NaCl-type SnSe | hybrid DFT (HSE06) | volume: 27.0 Å³/atom [experiment: volume = 27.27 Å³/atom (diffraction)]
PdKCsI2Cl2 (space group P2/m) | DFT (PBEsol) | volume: 36.0 Å³/atom
SrCuBi (space group P-6m2) | DFT (r2SCAN) | volume: 28.1 Å³/atom
PbGe5Si2 (space group P3m1) | PET-OMat-S (machine-learned potential) | volume: 25.0 Å³/atom
RuIrGe4 (space group P4/mmm) | DFT (r2SCAN) | volume: 17.1 Å³/atom
CuLuBaSe3 (space group Cmcm) | SG4 | volume: 24.1 Å³/atom
V6GeAs (space group Pm-3) | DFT (r2SCAN) | volume: 13.2 Å³/atom
Hg5MgSe4Te2 (space group P31m) | DFT (r2SCAN) | volume: 30.9 Å³/atom
Pb5Sn3Rh4 (space group P-43m) | AM05 | volume: 22.6 Å³/atom
MgTe (space group R3m) | DFT (PBEsol) | volume: 33.4 Å³/atom [experiment: MgTe (P63mc): volume = 33.00 Å³/atom (diffraction)]
MnBa2TeO6 (space group Fm-3m) | MACE-MPA-0 (machine-learned potential) (remark: not the ground state) | volume: 14.5 Å³/atom [experiment: volume = 13.82 Å³/atom (2 K, diffraction)]
La4MgCa5 (space group P2/m) | DFT (PBEsol) | volume: 36.0 Å³/atom